Computed values

With vdW-DF3-opt1, we obtain for Ta6HfP4 in P-6m2, No. 187 a V/N of 16.0 Å³/atom.

With r2SCAN, we obtain for Ni2NpSi2 in I4/mmm, No. 139 (+2.25% biaxial strain in the (110) plane, other dimensions held) an electronic DOS in a window of about ±0.4 eV centered on the Fermi energy of 0.950 states/eV per atom and a spin polarisation of the electronic states near the Fermi level of -2.02 %.

With r2SCAN, we obtain for BiCd2AcO6 in R3, No. 146 (-3.6% biaxial strain in the (0001) plane, other dimensions held) a calculated band gap of 1.37 eV.

Calculations on ReTaGe in P-62m, No. 189 (on the lattice of TaCrGe) with MS-B86bl yield an electronic DOS in a window of about ±0.2 eV centered on the Fermi energy of 0.717 states/eV per atom.

Calculations on Mn3Se4 in P63/m (spins ferromagnetic) with r2SCAN yield an electronic DOS in a window of about ±0.4 eV centered on the Fermi energy of 0.438 states/eV per atom, a spin polarisation of the electronic states near the Fermi level of 98.59 % and a highest spin magnetic moment among all atomic sites of 4.183 μ_B.

With LDA, we obtain for AlNiCu in P3m1, No. 156 a V/N of 11.8 Å³/atom.

Experiment gives Al0.75Ga0.25N (alloy, wurtzite, P63mc) a band gap of 5.25 eV (film, 300 K, deep-UV photoluminescence). Calculations on GaAl3N4 in R3m with HSE06 yield a calculated band gap of 4.19 eV.

With HSE06+D3(BJ), we obtain for SO2 in Fm-3m (remark: doubtful: it includes the strain energy of another functional's geometry) a ΔE (vs. Aea2 phase) of 1922 meV/atom.

Calculations on InAl4P4As in I-4 with PBEsol+D3(BJ) (remark: doubtful) yield a CBM effective mass of 0.32 mₑ.

With r2SCAN, we obtain for Au2Pd9Nb in I4/mmm, No. 139 a D_calc of 12.87 g/cm³, an average nearest-neighbor distance of 2.744 Å, a lattice parameter a of 5.647 Å, a unit-cell parameter c of 23.38 Å and an average Nb-site bond length (12 nearest neighbors) of 2.764 Å.

Calculations on TlNa2PS4 in I-42m, No. 121 with PBEsol (remark: doubtful: the cell is unstable against strain in DFT) yield a C11 of 52.10 GPa, a C12 of 19.18 GPa, a C13 of 16.88 GPa, a C33 of 34.14 GPa and a C44 of 4.39 GPa.

With PBEsol, we obtain for SiBi3O7 in C2221 a V/N of 13.1 Å³/atom.

Experimentally, unstrained PbTe (halite, Fm-3m) has a hole mass of 0.14 m_e (density-of-states). With PBEsol, we obtain for PbTe in P63mc, No. 186 (on the lattice of HgTe) (remark: doubtful: the gap is so narrow that the bands may be inverted) a hole effective mass mh* harmonically averaged over directions of 0.308 mₑ.

Calculations on C2H8FN4O4P in Cc, No. 9 with rVV10 (remark: doubtful) yield a hole effective mass mh* harmonically averaged over directions of 9.148 mₑ.

Calculations on C8H7NO2 in P21 with r2SCAN+D4 (remark: doubtful) yield a hole effective mass mh* harmonically averaged over directions of 2.259 mₑ.

With r2SCAN, we obtain for BiSc2LiO6 in R3, No. 146 (R3 order with 12% unlike pairs) a relative energy vs. the R3 ordering with 100% heteroatomic pairs of 64.34 meV/atom.